ScIn4N5 in I-4m2 by DFT (PBEsol) -> c33 168.2 GPa, c44 72.02 GPa, Poisson's ratio from the Hill-averaged bulk and shear moduli 0.340, longitudinal wave velocity of the polycrystalline aggregate 5.697 km/s, transverse wave speed c_T in a polycrystalline solid 2.803 km/s, Debye temperature (elastic) 377.8 K
orthorhombic Sc3SeP2 in Immm by HSE06 hybrid DFT -> volume 19 Å^3/atom
tetragonal Ni-Cu-In compound NiCu2In in P4/mmm by r²SCAN+rVV10 -> volume 13 Å^3/atom
tetragonal Nb-Ag-Ga compound NbAgGa2 in P4/mmm by DFT (PBEsol) -> ρ_ph(300 K) in the ab plane 10.89 μΩ·cm, phonon resistivity ρ_ph parallel to c at T = 300 K 9.292 μΩ·cm, electron-phonon interaction constant lambda 0.217, electron mean free path at 300 K 17.83 nm
monoclinic silver phosphide (AgP2) in P21/c, -1% biaxial strain parallel to (100) by r2SCAN meta-GGA -> strain energy 1.646 meV/atom, ⟨σ_∥⟩ (tension positive) -1.409 GPa
tetragonal CdZn4SSe4 in I-4m2 by DFT (PBEsol) -> c13 53.96 GPa, c33 87.73 GPa, c44 34.61 GPa, Poisson's ratio from the Hill-averaged bulk and shear moduli 0.323, longitudinal wave velocity of the polycrystalline aggregate 4.333 km/s, transverse wave speed c_T in a polycrystalline solid 2.214 km/s
cubic zinc hafnium fluoride (ZnHfF6) in Fm-3m by HSE06 hybrid DFT -> formation energy per atom -3.5 eV atom⁻¹
Ta3Mn3Ir3Al2Tl in Imm2, -0.75% biaxial strain in the (001) plane by r2SCAN meta-GGA -> maximum first-shell bond length around aluminum 2.639 Å, ε_⊥ (normal to the (001) plane) 0.704 %
Al4P3As in Amm2 by HSE06 hybrid DFT -> theoretical minimum direct band gap 2.150 eV
cubic Pd-Pt-Al compound Pd3PtAl8 in Pm-3m by r2SCAN meta-GGA -> theoretical density 5.910 g/cc, mean nearest-neighbour distance 2.551 Å, cell parameter a 5.898 Å, average distance d_avg from Pd to the 8 nearest atoms 2.555 Å, average distance d_avg from Pt to the 8 nearest atoms 2.550 Å
perovskite KZnF3 in Pm-3m, at 20 GPa by HSE06+BSE -> E_b (lowest direct exciton) 1.874 eV, spectral position of the lowest-energy bright exciton 8.411 eV, refractive index at 589 nm including excitonic effects 1.568; vs measured: KZnF3 (Pm-3m) at ambient pressure: refractive index 1.53 (at 589 nm)
tetragonal rubidium gallium hydride (Rb2GaH5) in I4mm by HISS -> theoretical bandgap 2.8 eV
orthorhombic Ti-Nb-V-Zn compound Ti6Nb2VZn3 in Cmmm by r2SCAN meta-GGA -> lowest ω_opt(Γ) (< 0 if imaginary) 35.96 cm⁻¹
cubic antiperovskite Sr3SiO by HISS+SOC -> volume 25 Å^3/atom; vs measured: Sr3SiO (Pnma): volume 25.54 Å³/atom (diffraction)
hexagonal Sr-Ru-Zn compound SrRuZn in P-6m2 by HSE06 hybrid DFT -> c13 39.43 GPa, c33 56.65 GPa, c44 31.79 GPa, Poisson's ratio from the Hill-averaged bulk and shear moduli 0.303, longitudinal wave velocity of the polycrystalline aggregate 3.900 km/s, transverse wave speed c_T in a polycrystalline solid 2.073 km/s
monoclinic Cd2Sn2S3Se in Cm, lattice parameters set to Pb2Sn2S3Se values by HISS -> theoretical bandgap 1.6 eV
tetragonal cesium nitride (CsN3) in P4/mmm by DFT (PBEsol) -> m_h* (harmonic average over directions) 2.067 mₑ, shear modulus (VRH average) 5.27 GPa, isotropic Young's modulus in the Voigt–Reuss–Hill (VRH) scheme 14.42 GPa, c11 29.01 GPa, c12 8.00 GPa
cubic hafnium tin carbide (Hf3SnC) in Pm-3m by MS0 -> volume 18 Å^3/atom
tetragonal Lu-Sc-Zn-In compound LuScZnIn in I4/mmm, -1.5% biaxial strain parallel to (110) by HSE06 hybrid DFT -> theoretical bandgap 0.0 eV
tetragonal BeCdGe2As4 in I-4 by HSE06 hybrid DFT -> volume 22 Å^3/atom
trigonal NbPtS3Se in P3m1 by rVV10 (remark: without LO-TO splitting) -> top zone-centre optical mode 342 cm⁻¹
InAlN2 in R3m, -1.6% biaxial strain in the (10-10) plane by r2SCAN meta-GGA -> cell parameter a 3.320 Å, c-axis length 16.16 Å, theoretical density 5.564 g/cc, mean nearest-neighbour distance 1.933 Å, minimum first-shell coordination distance d_min of N 1.837 Å, maximum first-shell bond length around nitrogen 2.157 Å
orthorhombic silver gold tin antimonide (Ag7AuSn2Sb2) in Fmm2 by PET-MAD-S 1.6 (machine-learned potential) -> bulk modulus K 75 GPa
trigonal cesium yttrium telluride (CsYTe2) in P-3m1 by DFT (PBEsol) -> electron effective mass 0.44 mₑ